Computed values

EuRu4Sb12 (Im-3) by r²SCAN (remark: the magnetic order is undecided) => largest atom-resolved magnetic moment 6.87 Bohr magnetons, magnetization 0.18 T, absolute spin polarisation at the Fermi level 28 %, ferromagnetic stabilization energy relative to the lowest competing magnetic order 4 meV per magnetic atom [experiment: saturation moment per atom 0.3647 μB (polycrystal, 2.1 K, magnetisation)]